Computed values

KZnP (P63/mmc)
functional: DFT-r2SCAN
mass per unit volume: 3.10 g/cm³
cohesive energy per atom: 2.50 eV/atom

InBF₄ (P4̄3m)
functional: r²SCAN+rVV10
magnetic moment per atom: 0.00 μB/atom

BiZnSeBr₃ (P3m1)
functional: r²SCAN+rVV10
mass per unit volume: 5.79 g/cm³
energy above the lowest-energy combination of other phases: 62 meV per atom
cohesive energy per atom: 2.66 eV/atom

BeP₂O₆ (P4₃2₁2)
functional: DFT-HSE06
calculated energy gap: 7.98 eV

LiMgPdSn (F4̄3m)
functional: DFT-PBEsol
volume: 16.6 Å³/atom
experimental value: volume 16.54 Å³/atom (diffraction)

Li₂BeSi (R3̄m)
functional: DFT-r2SCAN
electron-phonon resistivity at 300 K: 30.4 μΩ-cm

RbMg4Sb3 (P4/mmm)
functional: r²SCAN+rVV10
largest principal effective mass of holes: 1.03 m_0
splitting between the top two valence bands at the VBM: 0.45 eV
minimum energy separation to the next conduction band for states near the CBM: 0.86 eV
minimum vertical separation between the two highest valence bands near the VBM: 0.10 eV

CaYbN (P3m1)
functional: r²SCAN+rVV10
remark: the magnetic order is undecided
magnetic moment per atom: 0.00 μB/atom

Hg₃Ge₃Si₅O₁₇ (P1)
functional: r²SCAN with independent particles and HSE06's gap
electronic contribution to the relative permittivity at the independent-particle level: 3.49
difference in optical absorption threshold between polarizations: 0.52 eV
photovoltaic efficiency limit for an absorber thickness of 500 nm: 5.5 %
absorption coefficient at 589 nm: 0.00 per μm

B2 LaIn
functional: DFT-r2SCAN
heat of formation: -0.64 eV/atom

KAs₄O₆I (P6/mmm)
functional: rev-vdW-DF2
calculated energy gap: 2.44 eV

Li₂BaGeO₄ (I4̄2m)
functional: a calculation of effective masses (r²SCAN on HSE06's structure, without spin-orbit coupling)
average hole effective mass: 1.51 m_0
electron effective mass for density of states calculations: 0.48 m_0
electron effective mass in the lightest direction: 0.45 m_0
maximum directional electron effective mass: 0.50 m_0
energy separation to the next conduction band at the CBM: 1.44 eV
density of states effective mass of holes mdh: 6.15 m_0

K₂Li(BF₄)₃ (P3̄c1)
functional: r²SCAN+rVV10
magnetic moment per atom: 0.00 μB/atom

LiIn₃Bi (P4mm), wavelength: 532, thickness: 10
functional: r²SCAN+rVV10, from the optical spectrum
intraband plasma frequency: 6.91 eV

Rb₂SiF₆ (Fm3̄m)
functional: HSE06, on the structure from r²SCAN+rVV10
electronic contribution to the relative permittivity at the HSE06 level: 1.89

Cu2InCrS4 (Pm)
functional: DFT-r2SCAN
largest local moment: 2.86 μ_B
saturation magnetic polarisation Js: 0.00 T
energy by which FM order is favored over the best competing order: -12 meV per magnetic atom

Cs4Cu2PdS6 (C2/m)
functional: r²SCANh
magnetic moment per atom: 0.00 μB/atom

Sr₂Au₃Zn (Pmm2)
functional: r²SCAN+rVV10, from the optical spectrum
intraband plasma frequency: 5.01 eV

Na5CaSnSb (R3m)
functional: r²SCAN+rVV10
volume: 26.9 Å³/atom

TaPtTl (F4̄3m)
functional: DFT-r2SCAN
ε_inf: 20.79
lowest zone-centre optical mode frequency: 129 1/cm
maximum phonon frequency ω_max: 187 1/cm

Zr₂CuSb₃ (P4̄m2), compare: mixture
functional: PBE against the same mixture
E(compound) − E(competing-phase mixture) in DFT-PBE: 55 meV per atom

LaIrGe (I4₁md)
functional: DFT-r2SCAN
volume: 22.7 Å³/atom

KLaSe₂ (P6₃/mmc)
functional: r²SCAN+rVV10
heat of formation: -2.09 eV/atom

HoCoIn₅ (P4/mmm)
functional: DFT-r2SCAN
volume: 21.8 Å³/atom
experimental value: volume 21.89 Å³/atom (diffraction)